* orthorhombic ErMnAl (Imma): phonons alone in PBEsol, with the spins held in order, at 300 K (remark: relaxed again to a volume 9% smaller than its try's) phonon-limited electron MFP at 300 K 2.6 nm, ρph(300 K) 60.15 μΩ-cm
* rhombohedral MnCo2Al4 (R-3m): phonons alone in PBEsol, with the spins held in order, at 300 K phonon-limited electron MFP at 300 K 10.4 nm, ρph(300 K) 15.67 μΩ-cm
* Fe3Co4 (I4/mmm): phonons alone in PBEsol, with the spins held in order, at 300 K phonon-limited electron MFP at 300 K 63.2 nm, ρph(300 K) 2.38 μΩ-cm
* monoclinic Ni5Ir (C2/m): phonons alone in PBEsol, with the spins held in order, at 300 K phonon-limited electron MFP at 300 K 8.7 nm, ρph(300 K) 14.24 μΩ-cm
* hexagonal ZrZn2 (P6_3/mmc): phonons alone in PBEsol, with the spins held in order, at 300 K phonon-limited electron MFP at 300 K 3.0 nm, ρph(300 K) 65.67 μΩ-cm
* LuFe4Al8 (I4/mmm): phonons alone in PBEsol, with the spins held in order, at 300 K phonon-limited electron MFP at 300 K 10.4 nm, ρph(300 K) 21.50 μΩ-cm
* tetragonal Fe3Co4Al (P4/mmm): phonons alone in PBEsol, with the spins held in order, at 300 K phonon-limited electron MFP at 300 K 32.6 nm, ρph(300 K) 4.33 μΩ-cm
* orthorhombic Mn6Co5Ge (Cmmm): phonons alone in PBEsol, with the spins held in order, at 300 K phonon-limited electron MFP at 300 K 11.7 nm, ρph(300 K) 22.71 μΩ-cm
* FePd2Pt5 (I4/mmm): phonons alone in PBEsol, with the spins held in order, at 300 K phonon-limited electron MFP at 300 K 10.4 nm, ρph(300 K) 11.72 μΩ-cm
* tetragonal FeIr4 (I4/m): phonons alone in PBEsol, with the spins held in order, at 300 K phonon-limited electron MFP at 300 K 4.0 nm, ρph(300 K) 28.49 μΩ-cm; vs experimental value: FeIr4 (alloy, Fm-3m): resistivity = 21.2 μΩ cm (295 K, dc four-probe)
* hexagonal Nb2Fe3Al (P6_3/mmc): phonons alone in PBEsol, with the spins held in order, at 300 K phonon-limited electron MFP at 300 K 1.7 nm, ρph(300 K) 189.42 μΩ-cm
* triclinic Fe13Si2 (P-1): phonons alone in PBEsol, with the spins held in order, at 300 K phonon-limited electron MFP at 300 K 5.4 nm, ρph(300 K) 29.98 μΩ-cm